Simulation summary

Calculations on the (110) surface of ZrGeSi (F222, orthorhombic) (6.6 Å film) with DFT (PBEsol) yield a mean nearest-neighbour distance of 2.588 angstrom, a film thickness measured between the outermost atomic centers of 5.987 angstrom and a smallest interatomic separation of 2.545 angstrom.

With LAK, we obtain for a neutral missing Ti atom in Ti3ZrN4 (Pm-3m, cubic) (32-atom cell) a N(E) within ~0.4 eV of EF of 0.410 states/eV per atom.

As measured, bulk Ir2LaSi2 (P4/nmm) has a band gap of 0 eV (a metal, no gap). Calculations on the (100) surface of ThCr2Si2-type Ir2LaSi2 (6.2 Å film) with DFT (PBE) yield a theoretical energy gap of 0.0 eV.

With HSE06@PBE, we obtain for GaAlAs2 (P3m1) a theoretical energy gap of 1.4 eV.

With DFT (r2SCAN), we obtain for NbTaY2O8 (C2, monoclinic) an average distance from Ta to its 4 nearest neighbors of 1.898 angstrom and an average distance from Nb to its 4 nearest neighbors of 1.890 angstrom.

With EAM (force field), we obtain for Cu4Ni (C2/m, monoclinic) (remark: without LO-TO splitting) a highest Γ-point phonon frequency of 252 cm^-1.

Calculations on a Pb dopant on a Sb site in half-Heusler titanium cobalt antimonide (F-43m, cubic) (1 in 8) with DFT-LDA (remark: doubtful) yield a net μ_spin per cell of 0.293 μB and a maximum site-projected spin moment of 0.053 μB.

With DFT (r2SCAN), we obtain for SrKCl3 (P4/mbm, tetragonal) a formation energy of -2.5 eV per atom.

Calculations on a neutral I vacancy in a sheet of GeI2 (36-atom cell) with rSCAN yield an E_vac − E_CBM of 4.4 eV.

Measurements on Sb2Se3 (Pnma) find a band gap of 1.2 eV (300 K). With DFT-LDA, we obtain for orthorhombic antimony triselenide a theoretical energy gap of 0.7 eV.

Calculations on the (100) surface of TiZr (Pmmn) (7.6 Å film) with PET-MAD-S 1.6 (machine-learned potential) yield a surface energy per unit area of 1.9 J/m^2.

With DFT-LDA, we obtain for BaSrCuO2Br (R3m) a theoretical max. energy gap near EF of 2.401 eV and a theoretical occupied-unoccupied gap of 2.401 eV.